Relaxed structures from a DFT study of P on O's site in HfO2 (P21/c)

They can include metastable forms and reference structures, such as a clean host or a free molecule. Learned potentials proposed many of the starting structures, and made any amorphous part.

A periodic cell (Hf24O47P, charge +7), relaxed in r2SCAN with forces of up to 0.22 eV/Å left:
72
Lattice="5.9776 -5.1817 -5.2301 5.9776 5.1817 -5.2301 3.3847 0 10.4407" pbc="T T T"
O 8.446 0.848 -7.037
Hf 10.098 -0.295 -6.765
O 8.993 -1.836 -5.92
O 11.412 -1.251 -5.199
O 6.239 -1.187 -5.203
O 10.621 1.197 -5.187
O 6.131 3.91 -5.192
O 7.918 1.839 -4.38
Hf 10.071 -2.433 -4.257
Hf 9.602 2.87 -4.078
Hf 6.697 0.408 -3.863
O 7.904 -3.251 -3.723
Hf 11.994 0.17 -3.671
O 8.481 -0.918 -3.495
P 7.652 -2.032 -2.854
O 5.244 1.277 -2.756
O 6.167 -1.576 -2.718
O 10.369 1.344 -2.687
O 10.84 -1.299 -2.59
O 5.762 3.781 -2.578
O 5.48 -3.993 -2.499
O 12.778 0.945 -1.92
O 7.588 0.758 -1.847
O 2.402 0.867 -1.681
Hf 14.423 -0.233 -1.581
Hf 4.055 -0.113 -1.494
Hf 9.417 -0.026 -1.523
O 8.096 -2.179 -1.401
Hf 6.536 2.363 -1.156
O 8.194 3.531 -0.871
Hf 6.015 -2.866 -0.813
O 3.015 -1.715 -0.759
O 4.912 1.27 -0.142
O 10.027 1.291 -0.124
O 10.258 -1.274 0.013
O 5.284 -1.248 0.063
O 7.201 -3.606 0.564
O 12.362 1.642 0.74
O 7.206 1.729 0.731
Hf 8.927 -2.494 1.076
Hf 8.901 2.819 1.058
Hf 0.716 0.004 1.469
Hf 6.082 0.216 1.484
Hf 11.092 0.203 1.489
O 7.704 -0.969 1.657
O 12.764 -0.928 1.848
O 7.702 4.268 1.819
O 2.536 -0.679 1.89
O 9.545 1.321 2.434
O 9.555 -3.858 2.459
O 4.465 1.326 2.465
O 10.01 -1.357 2.628
O 4.923 -1.349 2.682
O 10.039 3.85 2.675
O 6.748 0.868 3.348
Hf 8.458 -0.173 3.601
Hf 3.558 -0.268 3.717
Hf 10.595 -2.695 4.028
Hf 10.671 2.395 4.046
Hf 5.613 -2.809 4.106
Hf 5.546 2.374 4.095
O 7.313 -1.707 4.39
O 7.169 3.537 4.427
O 9.044 1.313 5.019
O 9.233 -3.891 5.145
O 3.967 1.223 5.078
O 4.573 -1.268 5.31
O 6.242 1.695 5.996
Hf 7.984 -2.397 6.157
Hf 7.91 2.789 6.246
Hf 5.15 0.163 6.738
O 6.982 -0.881 7.098

A periodic cell (Hf48O95P, charge +7), relaxed in r2SCAN with forces of up to 0.11 eV/Å left:
144
Lattice="-4.249 10.3634 -5.2171 -4.249 -10.3634 -5.2171 -6.8419 0 10.4537" pbc="T T T"
Hf -7.735 0.008 -8.925
P -6.813 3.154 -8.034
O -8.676 -1.368 -7.722
O -8.912 1.223 -7.669
O -6.875 -4.273 -7.016
Hf -10.332 -0.27 -6.7
O -6.358 2.979 -6.587
Hf -8.046 -2.795 -6.256
O -6.367 -1.536 -5.981
Hf -8.412 2.328 -5.955
O -4.532 -3.821 -5.35
O -4.53 1.254 -5.324
O -4.457 6.485 -5.31
O -4.343 -9.056 -5.246
O -9.788 1.189 -5.154
O -9.131 -1.267 -5.081
O -4.223 3.943 -5.147
O -7.263 1.6 -4.545
O -7.269 -3.469 -4.404
O -7.303 6.872 -4.407
Hf -5.632 -7.551 -4.253
Hf -10.709 -2.369 -4.093
Hf -5.628 -2.296 -4.12
Hf -5.639 7.954 -4.119
Hf -5.52 2.731 -4.033
Hf -3.493 -4.73 -3.805
Hf -8.485 -4.954 -3.689
Hf -3.32 0.215 -3.657
Hf -3.366 5.427 -3.667
Hf -8.521 0.137 -3.588
Hf -8.478 5.397 -3.634
O -6.787 4.215 -3.507
O -11.881 -0.842 -3.351
O -6.582 -6.04 -3.309
O -6.792 -0.885 -3.335
O -4.038 -6.737 -2.672
O -4.952 -3.85 -2.69
O -10.029 -3.832 -2.706
O -4.915 1.33 -2.687
O -4.948 6.502 -2.71
O -10.04 1.348 -2.636
O -9.572 -1.312 -2.453
O -4.448 -1.338 -2.485
O -4.443 3.832 -2.496
O -9.583 3.86 -2.481
O -2.632 -4.418 -1.792
O -7.8 -4.289 -1.753
O -7.674 0.91 -1.823
O -2.594 0.888 -1.783
O -7.715 6.039 -1.806
O -12.879 0.917 -1.656
Hf -11.149 -0.172 -1.49
Hf -5.999 -0.241 -1.469
Hf -5.987 4.985 -1.514
Hf -6.189 -5.28 -1.426
Hf -3.8 -2.803 -1.052
Hf -8.809 2.402 -1.111
Hf -3.814 2.366 -1.067
Hf -8.918 7.551 -1.065
Hf -8.946 -2.741 -1.014
O -2.079 -1.75 -0.811
O -7.116 3.463 -0.807
O -2.065 3.479 -0.792
O -7.195 8.611 -0.774
O -7.194 -6.892 -0.715
O -7.205 -1.699 -0.748
O -12.322 -1.648 -0.708
O -12.296 3.408 -0.645
O -10.517 -3.86 -0.071
O -5.373 -3.92 -0.062
O -10.427 1.288 -0.08
O -5.328 1.251 -0.074
O -10.477 6.445 -0.059
O -5.345 6.426 -0.087
O -10.011 -6.395 0.117
O -4.912 -6.433 0.107
O -4.859 -1.276 0.139
O -4.815 3.927 0.142
O -9.884 3.964 0.11
O -10.002 -1.216 0.157
O -8.168 -3.456 0.846
O -2.988 1.688 0.813
O -8.152 1.759 0.82
O -8.16 6.928 0.827
O -8.245 -8.606 0.901
O -13.301 -3.379 0.881
Hf -11.218 2.774 1.01
Hf -6.441 -2.375 1.129
Hf -11.566 -2.349 1.122
Hf -6.412 2.821 1.117
Hf -6.585 -7.556 1.226
Hf -9.367 -4.93 1.536
O -13.387 1.945 1.538
Hf -9.247 0.219 1.551
Hf -4.238 0.205 1.558
Hf -9.263 5.436 1.557
O -7.588 -0.858 1.846
O -2.479 -0.855 1.831
O -12.823 4.276 1.79
O -7.591 4.33 1.831
O -7.69 -6.051 1.91
O -12.77 -0.684 1.944
O -10.91 -3.823 2.523
O -10.866 1.341 2.526
O -5.777 1.346 2.528
O -10.924 6.524 2.545
O -5.812 -3.856 2.551
O -10.45 -6.496 2.704
O -10.468 3.892 2.7
O -5.269 3.865 2.74
O -10.4 -1.338 2.752
O -5.283 -1.329 2.751
O -10.414 9.037 2.755
O -3.458 0.899 3.446
O -8.591 6.084 3.449
O -8.621 -4.337 3.477
O -8.595 0.872 3.461
Hf -6.88 -5.361 3.734
Hf -12.006 -5.329 3.672
Hf -6.849 -0.192 3.734
Hf -6.853 4.991 3.719
Hf -11.87 5.182 3.735
Hf -11.777 -0.268 3.775
Hf -9.822 -7.878 4.049
Hf -9.706 -2.791 4.14
Hf -9.752 2.388 4.153
Hf -4.675 2.39 4.163
Hf -9.711 7.605 4.17
O -8.023 -1.711 4.445
O -8.091 3.506 4.431
O -6.246 1.282 5.136
O -10.825 -6.336 5.308
O -10.908 9.107 5.333
O -10.804 -1.249 5.357
O -5.721 -1.233 5.363
O -9.08 1.77 6.047
O -9.011 -3.435 6.062
Hf -7.263 -2.339 6.313
Hf -7.332 2.826 6.296
Hf -5.117 0.214 6.794
O -8.514 4.341 7.042
O -8.459 -0.852 7.055
O -6.679 1.363 7.753
Hf -7.752 -0.215 8.922

A periodic cell (Hf48O95P, charge +6, atomic moments summing to 0.7 μB), relaxed in r2SCAN:
144
Lattice="-4.249 10.3634 -5.2171 -4.249 -10.3634 -5.2171 -6.8419 0 10.4537" pbc="T T T"
Hf -7.745 0.04 -8.922
P -6.833 3.021 -7.851
O -9.085 1.254 -7.778
O -8.676 -1.339 -7.708
O -6.864 -4.279 -7.011
Hf -10.347 -0.273 -6.712
O -6.263 3.316 -6.382
Hf -8.043 -2.8 -6.262
O -6.358 -1.558 -5.983
Hf -8.408 2.308 -6.011
O -4.517 1.258 -5.352
O -4.346 -9.071 -5.27
O -4.506 -3.848 -5.342
O -4.456 6.485 -5.315
O -9.786 1.166 -5.184
O -9.129 -1.281 -5.083
O -7.25 1.562 -4.605
O -7.263 -3.478 -4.411
O -7.289 6.861 -4.426
Hf -5.615 -7.579 -4.215
Hf -10.705 -2.374 -4.098
Hf -5.608 -2.321 -4.123
Hf -5.523 2.746 -4.091
Hf -5.633 7.958 -4.124
Hf -3.446 -4.787 -3.783
Hf -8.472 -4.965 -3.694
Hf -3.32 0.218 -3.671
Hf -8.473 5.393 -3.656
Hf -3.354 5.422 -3.671
Hf -8.509 0.136 -3.61
O -6.781 4.213 -3.499
O -11.881 -0.85 -3.353
O -6.6 -6.05 -3.329
O -6.789 -0.905 -3.344
O -4.935 -3.867 -2.706
O -10.016 -3.837 -2.711
O -10.036 1.343 -2.652
O -4.915 1.337 -2.724
O -4.935 6.515 -2.712
O -4.062 -6.67 -2.616
O -9.57 -1.313 -2.457
O -4.444 -1.34 -2.494
O -4.443 3.838 -2.503
O -9.576 3.855 -2.488
O -7.773 -4.294 -1.761
O -2.592 -4.333 -1.833
O -7.667 0.922 -1.849
O -2.598 0.883 -1.796
O -7.711 6.041 -1.822
O -12.871 0.919 -1.669
Hf -11.146 -0.173 -1.492
Hf -5.997 -0.237 -1.488
Hf -5.987 4.976 -1.524
Hf -6.153 -5.301 -1.45
Hf -3.787 -2.804 -1.069
Hf -8.822 2.397 -1.113
Hf -3.803 2.372 -1.081
Hf -8.914 7.545 -1.076
Hf -8.936 -2.752 -1.029
O -7.206 -1.691 -0.756
O -2.077 -1.729 -0.801
O -7.132 3.473 -0.804
O -2.057 3.461 -0.792
O -7.198 8.603 -0.776
O -7.181 -6.908 -0.742
O -12.324 -1.649 -0.713
O -12.302 3.436 -0.66
O -10.509 -3.864 -0.081
O -5.363 -3.923 -0.082
O -10.445 1.296 -0.083
O -5.331 1.254 -0.098
O -10.469 6.443 -0.079
O -5.342 6.421 -0.093
O -10.002 -6.4 0.115
O -4.903 -6.445 0.105
O -4.863 -1.272 0.13
O -10.001 -1.216 0.15
O -4.819 3.923 0.132
O -9.899 3.962 0.106
O -8.161 -3.458 0.829
O -8.144 1.743 0.801
O -3.001 1.686 0.804
O -8.152 6.916 0.818
O -8.233 -8.611 0.885
O -13.289 -3.389 0.869
Hf -11.264 2.791 1.027
Hf -6.438 -2.373 1.117
Hf -11.566 -2.347 1.119
Hf -6.413 2.82 1.105
Hf -6.566 -7.558 1.202
Hf -9.361 -4.93 1.527
Hf -9.255 0.223 1.542
Hf -4.242 0.206 1.543
O -13.361 1.935 1.494
Hf -9.266 5.43 1.546
O -7.597 -0.866 1.841
O -2.505 -0.881 1.828
O -7.59 4.322 1.83
O -7.677 -6.053 1.883
O -12.78 -0.703 1.943
O -12.849 4.174 1.873
O -5.803 -3.86 2.529
O -10.906 -3.825 2.518
O -10.872 1.344 2.521
O -5.786 1.344 2.512
O -10.907 6.517 2.521
O -10.436 -6.496 2.71
O -10.399 -1.338 2.747
O -5.293 -1.336 2.744
O -10.445 3.889 2.698
O -5.268 3.861 2.735
O -10.413 9.037 2.757
O -8.603 -4.329 3.447
O -8.589 0.874 3.446
O -3.488 0.877 3.442
O -8.579 6.087 3.439
Hf -6.874 -5.37 3.718
Hf -12.003 -5.35 3.69
Hf -6.85 -0.199 3.727
Hf -6.849 4.988 3.712
Hf -11.875 5.152 3.735
Hf -11.786 -0.276 3.766
Hf -9.814 -7.878 4.063
Hf -9.708 -2.809 4.138
Hf -9.74 2.393 4.145
Hf -4.674 2.384 4.153
Hf -9.714 7.594 4.162
O -8.028 -1.71 4.442
O -8.073 3.502 4.428
O -6.241 1.277 5.127
O -10.833 -6.367 5.318
O -10.97 3.951 5.333
O -10.896 9.111 5.344
O -10.803 -1.255 5.353
O -5.721 -1.239 5.362
O -8.977 -3.481 6.028
O -9.062 1.758 6.036
Hf -7.265 -2.346 6.311
Hf -7.322 2.824 6.298
Hf -5.111 0.215 6.788
O -8.498 4.336 7.046
O -8.464 -0.865 7.052
O -6.673 1.362 7.744
Hf -7.747 -0.214 8.919

A periodic cell (Hf48O95P, charge -3), relaxed in r2SCAN with forces of up to 0.18 eV/Å left:
144
Lattice="-4.249 10.3634 -5.2171 -4.249 -10.3634 -5.2171 -6.8419 0 10.4537" pbc="T T T"
Hf -7.556 0.299 -8.773
O -8.676 -1.391 -7.721
P -6.164 1.839 -7.196
O -6.847 -4.314 -7.044
Hf -10.158 -0.199 -6.719
Hf -8.03 -2.834 -6.301
Hf -8.245 2.434 -6.217
O -6.32 -1.744 -5.991
O -6.665 4.009 -5.674
O -4.502 -9.082 -5.313
O -4.486 -3.948 -5.346
O -4.338 1.149 -5.263
O -4.479 6.406 -5.347
O -9.791 1.253 -5.234
O -9.099 -1.306 -5.089
O -7.283 -3.485 -4.411
O -7.261 6.879 -4.427
O -7.409 1.798 -4.34
Hf -5.664 2.801 -4.241
Hf -5.571 -7.536 -4.13
Hf -10.694 -2.377 -4.133
Hf -5.58 -2.368 -4.12
Hf -5.54 7.998 -4.127
Hf -8.479 -4.963 -3.688
Hf -3.364 -4.941 -3.709
Hf -8.488 0.217 -3.721
Hf -3.325 0.212 -3.671
Hf -8.398 5.368 -3.696
Hf -3.377 5.365 -3.711
O -6.791 -6.054 -3.405
O -11.869 -0.891 -3.403
O -6.748 -0.857 -3.422
O -6.788 4.201 -3.232
O -5.026 -8.987 -2.723
O -10.041 -3.848 -2.712
O -4.947 -3.824 -2.73
O -10.046 1.327 -2.687
O -4.928 1.34 -2.725
O -4.922 6.483 -2.729
O -4.506 -6.444 -2.482
O -9.556 -1.335 -2.481
O -4.439 -1.316 -2.477
O -4.413 3.852 -2.491
O -9.568 3.83 -2.439
O -2.571 -4.175 -1.913
O -12.793 0.896 -1.884
O -7.738 -4.289 -1.81
O -7.725 0.869 -1.801
O -2.587 0.884 -1.797
O -7.682 6.059 -1.808
Hf -6.043 -5.374 -1.509
Hf -11.116 -0.211 -1.512
Hf -6.012 -0.196 -1.523
Hf -5.988 4.925 -1.491
Hf -8.903 -2.795 -1.071
Hf -3.768 -2.794 -1.095
Hf -8.904 2.363 -1.056
Hf -3.787 2.366 -1.101
Hf -8.858 7.529 -1.077
O -7.214 -6.887 -0.798
O -12.309 -1.695 -0.759
O -7.18 -1.713 -0.796
O -2.076 -1.678 -0.772
O -2.076 3.477 -0.808
O -7.158 8.64 -0.792
O -7.199 3.48 -0.723
O -10.461 -3.92 -0.103
O -5.326 -3.903 -0.141
O -10.424 1.226 -0.115
O -5.345 1.259 -0.121
O -10.455 6.421 -0.112
O -5.345 6.422 -0.099
O -9.98 -6.428 0.12
O -9.971 -1.284 0.126
O -4.862 -1.248 0.13
O -4.858 3.913 0.125
O -5.015 -6.393 0.192
O -9.984 3.894 0.161
O -13.163 1.537 0.575
O -8.199 -8.626 0.811
O -13.26 -3.49 0.813
O -8.124 -3.488 0.795
O -8.084 1.674 0.798
O -3.045 1.725 0.796
O -8.139 6.869 0.805
Hf -6.478 -7.565 1.145
Hf -11.561 -2.378 1.099
Hf -6.386 -2.405 1.087
Hf -6.421 2.803 1.107
Hf -11.611 2.738 1.182
Hf -9.33 -4.961 1.535
Hf -9.236 0.182 1.51
Hf -4.172 0.21 1.542
Hf -9.357 5.365 1.554
O -7.548 -0.927 1.83
O -2.48 -0.887 1.82
O -7.613 4.291 1.84
O -12.718 4.399 1.759
O -7.654 -6.071 1.856
O -12.753 -0.936 1.915
O -10.901 -3.86 2.5
O -5.744 -3.882 2.478
O -10.619 1.293 2.455
O -5.754 1.316 2.498
O -10.877 6.54 2.501
O -10.422 -6.509 2.723
O -10.348 -1.37 2.717
O -5.249 -1.368 2.737
O -5.302 3.842 2.735
O -10.361 3.885 2.759
O -10.396 9.041 2.754
O -8.569 -4.301 3.409
O -8.48 0.858 3.443
O -3.454 0.862 3.423
O -8.56 6.074 3.427
Hf -11.983 -5.409 3.699
Hf -6.868 -5.431 3.739
Hf -11.902 -0.319 3.723
Hf -6.827 -0.248 3.711
Hf -12.068 4.891 3.703
Hf -6.872 4.96 3.707
Hf -9.753 -8.017 4.125
Hf -9.741 -2.826 4.148
Hf -9.749 2.344 4.131
Hf -4.631 2.352 4.132
Hf -9.776 7.544 4.153
O -8.028 -1.727 4.432
O -8.041 3.464 4.434
O -8.064 -6.889 4.451
O -6.207 1.238 5.11
O -10.832 -6.453 5.348
O -10.883 3.869 5.333
O -10.811 -1.327 5.389
O -5.719 -1.282 5.351
O -10.839 9.098 5.352
O -9.003 -3.461 5.997
O -8.954 1.698 6.049
Hf -7.293 -2.384 6.324
Hf -7.29 2.804 6.309
Hf -5.081 0.209 6.741
O -8.486 4.295 7.028
O -8.456 -0.894 7.069
O -6.64 1.327 7.731
Hf -7.702 -0.216 8.968

A periodic cell (Hf48O95P, charge -2, atomic moments summing to 0.7 μB), relaxed in r2SCAN with forces of up to 0.10 eV/Å left:
144
Lattice="-4.249 10.3634 -5.2171 -4.249 -10.3634 -5.2171 -6.8419 0 10.4537" pbc="T T T"
Hf -7.571 0.27 -8.865
O -8.671 -1.348 -7.713
P -6.253 1.733 -7.273
O -6.842 -4.297 -7.046
Hf -10.206 -0.206 -6.724
Hf -8.024 -2.81 -6.305
Hf -8.222 2.473 -6.212
O -6.327 -1.689 -5.987
O -6.592 3.918 -5.713
O -4.498 -9.094 -5.323
O -4.487 -3.945 -5.343
O -4.359 1.17 -5.284
O -9.729 1.262 -5.261
O -4.482 6.412 -5.347
O -9.104 -1.27 -5.095
O -7.276 -3.471 -4.422
O -7.359 1.766 -4.369
O -7.26 6.871 -4.435
Hf -5.636 2.837 -4.158
Hf -5.575 -7.542 -4.121
Hf -10.694 -2.376 -4.132
Hf -5.575 -2.359 -4.119
Hf -5.552 7.997 -4.132
Hf -8.472 -4.953 -3.693
Hf -3.361 -4.947 -3.703
Hf -8.478 0.228 -3.697
Hf -3.333 0.22 -3.684
Hf -8.43 5.4 -3.676
Hf -3.364 5.379 -3.71
O -6.785 -6.054 -3.403
O -11.87 -0.895 -3.407
O -6.755 -0.866 -3.403
O -6.805 4.228 -3.243
O -4.995 -9.016 -2.714
O -10.038 -3.842 -2.717
O -4.943 -3.821 -2.728
O -10.035 1.335 -2.701
O -4.924 1.343 -2.722
O -4.915 6.505 -2.731
O -4.504 -6.446 -2.474
O -9.558 -1.327 -2.483
O -4.44 -1.315 -2.482
O -4.44 3.853 -2.492
O -9.573 3.845 -2.434
O -2.575 -4.186 -1.899
O -12.779 0.922 -1.925
O -7.735 -4.28 -1.814
O -7.719 0.882 -1.799
O -2.586 0.892 -1.811
O -7.687 6.081 -1.802
Hf -6.044 -5.362 -1.51
Hf -11.125 -0.205 -1.52
Hf -6.009 -0.199 -1.518
Hf -5.998 4.948 -1.486
Hf -8.907 -2.789 -1.072
Hf -3.775 -2.794 -1.095
Hf -8.905 2.376 -1.051
Hf -3.783 2.367 -1.094
Hf -8.879 7.538 -1.067
O -7.2 -6.882 -0.795
O -12.315 -1.689 -0.771
O -7.185 -1.707 -0.789
O -2.087 -1.674 -0.773
O -2.08 3.48 -0.793
O -7.175 8.65 -0.784
O -7.199 3.495 -0.727
O -10.461 -3.925 -0.108
O -5.334 -3.896 -0.133
O -10.419 1.225 -0.127
O -5.342 1.265 -0.118
O -10.456 6.414 -0.106
O -5.338 6.444 -0.107
O -9.974 -6.434 0.119
O -9.982 -1.282 0.121
O -4.867 -1.245 0.127
O -4.86 3.925 0.124
O -4.989 -6.379 0.199
O -9.998 3.884 0.174
O -13.142 1.469 0.51
O -8.171 -8.641 0.784
O -8.13 -3.483 0.798
O -8.086 1.682 0.793
O -3.037 1.716 0.795
O -8.14 6.865 0.809
Hf -6.476 -7.558 1.14
Hf -11.56 -2.388 1.091
Hf -6.4 -2.397 1.09
Hf -6.421 2.809 1.106
Hf -11.639 2.712 1.18
Hf -9.329 -4.963 1.532
Hf -9.239 0.184 1.495
Hf -4.189 0.21 1.536
Hf -9.358 5.36 1.552
O -7.55 -0.913 1.833
O -2.492 -0.895 1.825
O -7.621 4.284 1.843
O -12.735 4.365 1.793
O -7.653 -6.079 1.857
O -12.758 -0.973 1.905
O -10.901 -3.864 2.501
O -5.758 -3.868 2.491
O -10.628 1.282 2.45
O -5.754 1.323 2.497
O -10.88 6.534 2.502
O -10.425 -6.507 2.722
O -10.334 -1.379 2.712
O -5.254 -1.357 2.739
O -5.299 3.852 2.73
O -10.4 9.043 2.743
O -10.402 3.864 2.779
O -8.569 -4.309 3.406
O -8.48 0.862 3.437
O -3.455 0.871 3.414
O -8.567 6.066 3.42
Hf -11.983 -5.41 3.706
Hf -11.867 -0.33 3.705
Hf -6.831 -0.241 3.714
Hf -12.05 4.921 3.719
Hf -6.871 4.962 3.703
Hf -6.879 -5.439 3.752
Hf -9.756 -8.02 4.106
Hf -9.732 -2.838 4.147
Hf -9.74 2.337 4.132
Hf -4.634 2.365 4.127
Hf -9.772 7.544 4.14
O -8.025 -1.731 4.431
O -8.043 3.471 4.439
O -8.083 -6.883 4.466
O -6.198 1.245 5.107
O -10.881 3.872 5.35
O -10.847 9.084 5.334
O -10.835 -6.464 5.358
O -10.805 -1.322 5.379
O -5.722 -1.285 5.35
O -8.997 -3.479 5.998
O -8.954 1.694 6.039
O -9.005 6.858 6.01
Hf -7.296 -2.385 6.322
Hf -7.293 2.81 6.308
Hf -5.077 0.213 6.728
O -8.496 4.287 7.043
O -8.469 -0.9 7.061
O -6.642 1.327 7.719
Hf -7.716 -0.222 8.946

A periodic cell (Hf48O95P, charge -3), relaxed in r2SCAN with forces of up to 0.17 eV/Å left:
144
Lattice="-4.249 10.3634 -5.2171 -4.249 -10.3634 -5.2171 -6.8419 0 10.4537" pbc="T T T"
Hf -7.567 0.278 -8.795
O -8.675 -1.38 -7.71
P -6.162 1.833 -7.089
O -6.822 -4.299 -7.04
Hf -10.19 -0.22 -6.72
Hf -8.029 -2.843 -6.303
Hf -8.298 2.443 -6.233
O -6.32 -1.744 -5.994
O -6.734 4.054 -5.697
O -4.496 -9.091 -5.309
O -4.482 -3.953 -5.343
O -4.319 1.121 -5.268
O -4.484 6.412 -5.345
O -9.82 1.234 -5.25
O -9.112 -1.312 -5.094
O -7.289 -3.484 -4.406
Hf -5.714 2.701 -4.445
O -7.254 6.878 -4.433
O -7.496 1.801 -4.328
Hf -5.579 -7.539 -4.134
Hf -10.699 -2.395 -4.135
Hf -5.583 -2.371 -4.121
Hf -5.537 7.991 -4.125
Hf -8.487 -4.972 -3.692
Hf -3.364 -4.944 -3.709
Hf -8.513 0.195 -3.714
Hf -3.319 0.209 -3.662
Hf -8.339 5.325 -3.715
Hf -3.388 5.343 -3.698
O -6.796 -6.057 -3.41
O -11.869 -0.899 -3.405
O -6.749 -0.847 -3.437
O -6.716 4.179 -3.269
O -5.011 -8.997 -2.724
O -10.047 -3.858 -2.714
O -4.948 -3.83 -2.735
O -10.064 1.31 -2.685
O -4.923 1.352 -2.745
O -4.915 6.496 -2.726
O -4.52 -6.451 -2.492
O -9.561 -1.35 -2.482
O -4.44 -1.32 -2.482
O -9.556 3.811 -2.446
O -4.327 3.909 -2.406
O -2.564 -4.163 -1.927
O -12.807 0.873 -1.856
O -7.749 -4.302 -1.808
O -7.743 0.845 -1.794
O -2.582 0.88 -1.797
O -7.672 6.032 -1.825
Hf -6.054 -5.373 -1.51
Hf -11.118 -0.221 -1.506
Hf -6.011 -0.19 -1.534
Hf -5.968 4.894 -1.506
Hf -8.898 -2.799 -1.07
Hf -3.766 -2.797 -1.099
Hf -8.903 2.35 -1.06
Hf -3.79 2.373 -1.113
Hf -8.86 7.501 -1.097
O -7.219 -6.904 -0.805
O -12.308 -1.709 -0.761
O -7.17 -1.727 -0.808
O -2.066 -1.681 -0.771
O -2.057 3.462 -0.803
O -7.164 8.619 -0.802
O -7.197 3.462 -0.734
O -5.317 -3.911 -0.153
O -10.459 -3.928 -0.102
O -10.436 1.22 -0.109
O -5.347 1.252 -0.127
O -10.452 6.409 -0.12
O -5.341 6.409 -0.102
O -9.98 -6.437 0.123
O -9.97 -1.29 0.121
O -4.858 -1.253 0.124
O -4.869 3.894 0.146
O -5.039 -6.403 0.189
O -9.985 3.883 0.16
O -13.183 1.569 0.634
O -8.211 -8.633 0.822
O -13.26 -3.496 0.816
O -8.12 -3.497 0.795
O -8.095 1.669 0.799
O -3.046 1.718 0.799
O -8.138 6.856 0.794
Hf -6.486 -7.58 1.147
Hf -11.562 -2.393 1.096
Hf -6.376 -2.422 1.083
Hf -6.428 2.793 1.107
Hf -11.596 2.746 1.193
Hf -9.327 -4.971 1.534
Hf -9.238 0.173 1.511
Hf -4.181 0.205 1.531
Hf -9.355 5.359 1.549
O -7.546 -0.934 1.822
O -2.483 -0.89 1.818
O -7.614 4.286 1.838
O -12.722 4.378 1.772
O -7.652 -6.083 1.854
O -12.74 -0.921 1.906
O -10.892 -3.869 2.501
O -5.732 -3.902 2.469
O -10.63 1.288 2.455
O -5.758 1.306 2.493
O -10.876 6.526 2.499
O -10.411 -6.519 2.73
O -10.338 -1.382 2.71
O -5.251 -1.383 2.734
O -5.308 3.832 2.742
O -10.355 3.879 2.749
O -10.398 9.03 2.761
O -8.56 -4.315 3.408
O -8.486 0.848 3.442
O -3.468 0.846 3.423
O -8.561 6.067 3.423
Hf -11.98 -5.414 3.699
Hf -6.856 -5.441 3.727
Hf -11.884 -0.342 3.723
Hf -6.829 -0.259 3.707
Hf -12.068 4.89 3.708
Hf -6.87 4.953 3.708
Hf -9.748 -8.016 4.135
Hf -9.734 -2.84 4.145
Hf -9.749 2.347 4.131
Hf -4.64 2.344 4.133
Hf -9.773 7.529 4.158
O -8.026 -1.738 4.431
O -8.039 3.457 4.431
O -8.05 -6.906 4.452
O -6.211 1.226 5.109
O -10.875 3.878 5.343
O -10.824 -6.46 5.353
O -10.805 -1.341 5.385
O -5.717 -1.293 5.352
O -10.829 9.109 5.373
O -8.992 -3.481 5.988
O -8.952 1.696 6.049
Hf -7.289 -2.393 6.324
Hf -7.289 2.797 6.313
Hf -5.085 0.196 6.746
O -8.472 4.296 7.029
O -8.452 -0.904 7.07
O -6.639 1.322 7.734
Hf -7.701 -0.218 8.967

A periodic cell (Hf24O47P, charge +7), relaxed in HSE06 with forces of up to 0.26 eV/Å left:
72
Lattice="5.9776 -5.1817 -5.2301 5.9776 5.1817 -5.2301 3.3847 0 10.4407" pbc="T T T"
O 8.446 0.849 -7.04
Hf 10.101 -0.291 -6.762
O 8.991 -1.834 -5.915
O 11.413 -1.25 -5.204
O 6.234 -1.186 -5.199
O 10.62 1.198 -5.184
O 6.129 3.908 -5.197
O 7.918 1.843 -4.378
Hf 10.072 -2.432 -4.257
Hf 9.608 2.869 -4.074
Hf 6.693 0.415 -3.865
O 7.904 -3.252 -3.728
Hf 11.99 0.171 -3.674
O 8.478 -0.918 -3.498
P 7.652 -2.033 -2.857
O 5.24 1.278 -2.751
O 6.167 -1.577 -2.72
O 10.371 1.343 -2.687
O 10.833 -1.301 -2.589
O 5.758 3.783 -2.58
O 5.484 -3.988 -2.5
O 7.584 0.751 -1.853
O 12.781 0.95 -1.926
O 2.401 0.867 -1.678
Hf 14.424 -0.229 -1.581
Hf 4.053 -0.11 -1.492
Hf 9.417 -0.026 -1.523
O 8.098 -2.19 -1.405
Hf 6.534 2.365 -1.159
O 8.191 3.533 -0.869
Hf 6.02 -2.866 -0.81
O 3.015 -1.713 -0.757
O 4.916 1.267 -0.138
O 10.026 1.29 -0.122
O 10.253 -1.276 0.012
O 5.283 -1.243 0.059
O 7.211 -3.611 0.558
O 12.359 1.638 0.735
O 7.205 1.726 0.728
Hf 8.929 -2.498 1.085
Hf 8.899 2.819 1.059
Hf 0.713 0.001 1.463
Hf 6.082 0.213 1.49
Hf 11.091 0.199 1.489
O 7.705 -0.97 1.656
O 7.698 4.268 1.821
O 12.763 -0.929 1.853
O 2.537 -0.673 1.89
O 9.545 1.322 2.435
O 9.561 -3.862 2.462
O 4.462 1.327 2.47
O 10.007 -1.355 2.629
O 4.927 -1.352 2.676
O 10.04 3.851 2.674
O 6.747 0.872 3.348
Hf 8.455 -0.171 3.598
Hf 3.563 -0.276 3.717
Hf 10.596 -2.693 4.025
Hf 10.669 2.394 4.048
Hf 5.61 -2.806 4.104
Hf 5.549 2.379 4.099
O 7.312 -1.706 4.392
O 7.168 3.545 4.431
O 9.041 1.315 5.015
O 9.238 -3.892 5.143
O 3.971 1.221 5.079
O 4.57 -1.269 5.314
O 6.244 1.695 5.997
Hf 7.982 -2.406 6.156
Hf 7.912 2.789 6.245
Hf 5.157 0.162 6.74
O 6.989 -0.885 7.1
